First-principles data

DFT (LDA) run on Cd₂STe [#115] finished: cell volume per atom = 28.3 Å³/atom
PET-MAD-S 1.6 (machine-learned potential) run on Sc2InAlN4 [R-3m] finished: cell volume per atom = 10.9 Å³/atom
DFT (r2SCAN) run on Cd₂Ge₂As₃P [#5] finished: cell volume per atom = 24.5 Å³/atom
MACE-MPA-0 (machine-learned potential) run on Ti₆BSi₂ [#189] finished: cell volume per atom = 14.6 Å³/atom [expt.: volume 14.86 Å³/atom (diffraction)]
SevenNet-0+D3(BJ) (machine-learned potential) run on gallium aluminum antimonide Ga₃AlSb₄ [#215] finished: cell volume per atom = 28.9 Å³/atom
rev-vdW-DF2 run on BaAl2Sn2 [I4/mmm] finished: cell volume per atom = 28.9 Å³/atom
DFT (PBEsol) run on platinum tin antimonide Pt₅SnSb [#123] finished: cell volume per atom = 17.4 Å³/atom
HISS run on MgIrGa intermetallic [#107] finished: cell volume per atom = 14.8 Å³/atom